DFT results

GGA-PBE predicts that SrAgCoAs₂ in P4/nmm, #129 has a volume of 19 Å3/atom.
PET-OMAD-S (machine-learned potential) predicts that Al2In6Sb7As in Cm has a volume of 32 Å3/atom.
GGA-PBE predicts that TaAs in I4₁md, #109 has a volume of 18 Å3/atom.
WC gives GaInN₂ in P3m1, #156 a volume of 14 Å3/atom.
GGA-PBE predicts that Hf₄ZnSi in I422, #97 has a volume of 19 Å3/atom.
rigid-ion Morse (force field) gives alpha-quartz GeO₂ in P3₂21, #154 a volume of 17 Å3/atom. Measurements on it find a volume of 13.53 Å³/atom (diffraction).
GGA-PBEsol predicts that BaSr₂Zr₂SnO₉ in Cmmm, #65 has a volume of 14 Å3/atom.
GGA-PBE gives MnFe₆ in C2/m, #12 (remark: doubtful) a volume of 11 Å3/atom.